Formula  Space group  Method  Calculated band-gap energy [eV]  experiment
TlBa2NbO6  R-3, #148  DFT-HSE06  3.7  -
ZnBe3Te4  I-42m, #121  DD-r²SCANH with spin-orbit coupling  2.8  -
Sn3(PO4)F3  R3  DD-r²SCANH with spin-orbit coupling  6.1  optical gap = 4.31 eV (at room temperature, by diffuse reflectance, on a powder)
Ba13Sn8Si6As22  I-42m  DFT-HSE06  1.2  -
NaBeBN2  Fmmm  DFT-HSE06  4.5  -
BaCrS2  P4/nmm  r²SCAN+rVV10  0.0  -
Pb2Th5O12  I4/mmm, #139  DFT-HSE06  3.5  -
In2O2IBr  Pmm2  DFT-HSE06  2.0  -
SrIn3Pb  I-4m2, #119  DFT-PBEsol  0.0  -
Sn2WO6  P3, #143  DFT-HSE06  1.9  -
SrRh2Sb2  I4/mmm, #139  DFT-r2SCAN  0.0  -
MgZnGa  P4/nmm, #129  DFT-PBEsol  0.0  -